Computed values

PBEsol run on rhombohedral B₄C finished: computed direct band gap = 1.48 eV; vs measured: band gap = 2.09 eV (optical measurements)
r²SCANh run on BaNd2CuO5 in P4/mbm (remark: 4f levels left out) finished: computed direct band gap = 3.51 eV
G₀W₀@PBE run on B2 TlBr, structure relaxed with r2SCAN+rVV10 finished: computed direct band gap = 3.03 eV; vs measured: smallest direct gap = 3.02 eV
G₀W₀@r²SCAN+U run on chalcopyrite CuFeS₂, at the r2SCAN geometry finished: computed direct band gap = 1.32 eV; vs measured: CuFeS2 (I-42d): smallest direct gap = 0.76 eV (film, spectroscopic ellipsometry)
G₀W₀@PBE run on trigonal barium tantalum oxide Ba₅Ta₄O₁₅ in P3̄m1, no. 164, at the r2SCAN geometry finished: computed direct band gap = 4.95 eV
mBJ run on orthorhombic Sr₂Si₅N₈ in Pmn2₁, no. 31, at the r2SCAN geometry finished: computed direct band gap = 4.52 eV; vs measured: optical gap = 4.4 eV (approximate, reflection spectrum)
r²SCAN0 run on cubic ytterbium titanium oxide Yb₂Ti₂O₇ in Fd3̄m, no. 227 finished: computed direct band gap = 5.60 eV
r²SCAN+D4 run on goslarite (ZnSO₄·7H₂O) finished: computed direct band gap = 5.61 eV
QSGW run on antifluorite K₂Te, structure relaxed with r2SCAN+rVV10 finished: computed direct band gap = 4.89 eV
HSE06 run on CsErZnTe3 in Cmcm, on the r2SCAN+rVV10 structure (remark: 4f levels left out) finished: computed direct band gap = 2.10 eV; vs measured: band gap = 2.12 eV (orthorhombic, approximate)
rev-vdW-DF2 run on spinel CdIn₂O₄ finished: computed direct band gap = 1.00 eV
an optimally tuned hybrid run on orthorhombic V₂O₅ in Pmmn, no. 59, structure relaxed with r2SCAN+rVV10 finished: computed direct band gap = 3.81 eV; vs measured: smallest direct gap = 2.3 eV (powder, diffuse reflectance)
r²SCANh run on hexagonal barium vanadium oxide BaV₆O₁₁ in P6₃/mmc, no. 194 finished: computed direct band gap = 1.02 eV
BEEF-vdW run on tetragonal mercury fluoride HgF in I4/mmm, no. 139 finished: computed direct band gap = 2.61 eV
vdW-DF2 run on orthorhombic KCN in Pmmn, no. 59 finished: computed direct band gap = 5.45 eV
HSEsol run on mcconnellite (CuCrO₂) finished: computed direct band gap = 3.54 eV; vs measured: smallest direct gap = 3.24 eV (powder, 295 K, diffuse reflectance)
B3LYP run on tetragonal silver indium telluride AgInTe₂ in I4̄2d, no. 122 finished: computed direct band gap = 1.03 eV; vs measured: smallest direct gap = 1.12 eV (300 K, absorption)
HSE06 run on chalcopyrite MgSiP₂ in I4̄2d, no. 122 finished: computed direct band gap = 1.99 eV; vs measured: band gap = 2.03 eV (chalcopyrite, 298 K, pseudodirect, E perpendicular to c, photoconductivity)
HSEsol run on CdSiP₂ chalcopyrite finished: computed direct band gap = 1.90 eV; vs measured: smallest direct gap = 2.71 eV (300 K, reflectance spectra)
r²SCANh run on 2H-WSe₂ finished: computed direct band gap = 2.02 eV; vs measured: smallest direct gap = 1.69 eV (0 K, reflectance of the A exciton)
DD-RSH-CAM with spin-orbit coupling run on monoclinic Na₂ZnGe₂S₆ in Cc, no. 9, at the r2SCAN geometry finished: computed direct band gap = 4.47 eV; vs measured: band gap = 3.25 eV
G₀W₀@HSE06 run on α-TeO2 in P41212, on the r2SCAN structure finished: computed direct band gap = 5.04 eV; vs measured: smallest direct gap = 3.79 eV (alpha-TeO2 (paratellurite), powder, diffuse reflectance spectroscopy)
HSE06+D3 run on monoclinic gallium tin selenide Ga₄SnSe₇ in Pc, no. 7 (remark: D3 may have made this false) finished: computed direct band gap = 2.82 eV; vs measured: band gap = 2.55 eV
PBE0 run on SrGeO3 in Pm-3m finished: computed direct band gap = 3.51 eV; vs measured: smallest direct gap = 3.5 eV (cubic perovskite)
HSEsol run on crocoite (PbCrO₄) finished: computed direct band gap = 2.95 eV; vs measured: band gap = 2.3 eV
QSGW run on rocksalt LiH, at the r2SCAN geometry finished: computed direct band gap = 6.39 eV
DD-RSH-CAM with spin-orbit coupling run on sphalerite ZnTe, structure relaxed with r2SCAN+rVV10 finished: computed direct band gap = 2.50 eV; vs measured: band gap = 2.25 eV (zinc blende)
LDA run on monoclinic ZnAs₂ finished: computed direct band gap = 0.21 eV; vs measured: band gap = 1.05 eV (monoclinic, exciton optical spectroscopy)
TASK run on monoclinic lead copper oxide PbCu₂O₂ in C2/c, no. 15, at the r2SCAN geometry finished: computed direct band gap = 1.45 eV; vs measured: band gap = 1.7 eV (powder, optical measurement)
SCAN run on orthorhombic barium tin sulfide BaSn₂S₅ in Pccn, no. 56 finished: computed direct band gap = 2.05 eV
HLE17 run on monoclinic thallium mercury selenide Tl₂Hg₃Se₄ in C2/c, no. 15, structure relaxed with r2SCAN+rVV10 finished: computed direct band gap = 1.53 eV; vs measured: optical gap = 1.57 eV (at an unstated temperature)
HSE06 run on cubic Y₂O₃, at the r2SCAN geometry finished: computed direct band gap = 5.68 eV; vs measured: band gap = 5.6 eV (approximate value)